ordered In0.4Al0.6As [I-4m2], P = 2 GPa / HSE06 / lowest optical phonon frequency at Γ (imaginary shown as negative): 50.29 cm⁻¹
TiRhAg2 [I4/mmm] / OFR2 / mean atomic volume: 15 A^3/atom
Al4BNP4 [R3m] / r2SCAN / CBM effective mass: 0.27 m₀
ZrGe2C3 [Imm2], using the ZrSi2C3 cell parameters / HSE06 / calculated E_g^dir: 1.352 eV
AsP [P-3m1], P = 4 GPa / HSE06+D3(BJ) / lowest optical phonon frequency at Γ (imaginary shown as negative): 73.28 cm⁻¹
MgPb3O4 [P-43m] / HSE06 / CBM effective mass: 0.72 m₀
PdIn2 [R-3m] / PBEsol / formation enthalpy: -0.2 eV/atom
In2AlBAs4 [Amm2] / vdW-DF3-opt1 (remark: without LO-TO splitting) / highest-frequency Γ mode without LO–TO splitting: 522 cm⁻¹
marcasite-type RuAs2 [Pnnm], +2% uniaxial strain along [001] / PET-OMat-S+D3(BJ) (machine-learned potential) / elastic strain energy: 4.184 meV atom⁻¹ / uniaxial stress (tension positive): 3.906 GPa
Na2SeI4 [I4/mmm] / AK13 / hole effective mass (harmonic mean over directions): 2.241 m₀
LaLu3O4F4 [Imm2] / SevenNet-0 (machine-learned potential) / mean atomic volume: 14 A^3/atom
Pd2InAl [P63/mmc] / TPSS / mean atomic volume: 17 A^3/atom
Y5Sc3O4 [C2] / MACE-MPA-0 (machine-learned potential) / bulk modulus: 91 GPa
Mg2CaBN3 [P63/mmc], -1.5% biaxial strain in the (0001) plane, other dimensions held / LAK (remark: doubtful: the gap is so narrow that the bands may be crossed or inverted) / calculated E_g^dir: 1.218 eV
double perovskite Ba2ScSbO6, (001)-plane biaxial strain: +2.25%, cell clamped out of plane / optB88-vdW / elastic strain energy: 13.74 meV atom⁻¹ / direction-averaged in-plane stress σ_ip (positive for tension): 6.440 GPa
Mg2ZrPt4Ge [P4/mmm] / HSE06 / density of states within about 0.2 eV of the Fermi energy: 0.481 states/eV per atom
Cu3NbSeTe3 [R3m] / MS2 / formation enthalpy: -0.3 eV/atom
2H-tungsten diselenide [P6_3/mmc], uniaxial [11-20] strain of +0.5% / r2SCAN+D3(BJ) / elastic strain energy: 0.283 meV atom⁻¹ / uniaxial stress (tension positive): 0.941 GPa
Bi2TlO4F [C2/m] / r2SCAN+D3(BJ)-ATM / formation enthalpy: -1.4 eV/atom
D022 titanium trialuminide / N12-SX / density of states within about 0.2 eV of the Fermi energy: 0.316 states/eV per atom / average Fermi velocity: 6.388 10⁵ m/s
Mg2HgO3 [P4_2/mmc] / LAK (remark: doubtful) / hole effective mass (harmonic mean over directions): 1.094 m₀
AgZr3 [I4/mmm] / HSE06 / mean atomic volume: 21 A^3/atom; vs measured: AgZr3 (P4/mmm): volume 20.78 Å³/atom (diffraction)
Sc2HfIn3 [P4/mmm] / r2SCAN+SOC / density of states within about 0.2 eV of the Fermi energy: 0.870 states/eV per atom
Y2Au2In [Cmmm] / HSE06 / density of states within about 0.2 eV of the Fermi energy: 0.464 states/eV per atom
NaLi2TaO4 [C2/m] / r2SCAN+D3(BJ)-ATM / highest phonon frequency at q = 0 for the cell used in the calculation: 738.4 cm⁻¹
PdCu3 [P6_3/mmc] / r2SCAN / unit-cell edge length a: 5.203 angstrom / lattice constant c: 4.224 angstrom / ρ_calc: 9.963 g/cc / mean nearest-neighbour distance: 2.559 angstrom
In3GaN3Sb [Cm] / HSE06 / calculated band-gap energy: 0.0 eV
AgPN2 [I-42d] / LDA / elastic Debye temperature θ_D: 554.1 K
CsH2P [Amm2] / AFQMC / energy of cohesion: 2.624 eV/atom
ScPt2Zn [I4/mmm], -2.25% [100] uniaxial strain, lateral dimensions fixed / LDA (VWN) / density of states within about 0.2 eV of the Fermi energy: 0.292 states/eV per atom / average Fermi velocity: 7.344 10⁵ m/s
PtAl4Si [R-3m] / LDA / density of states within about 0.2 eV of the Fermi energy: 0.301 states/eV per atom
CdAlSbSe [R3m] / PBEsol+D3(BJ) / CBM effective mass: 0.09 m₀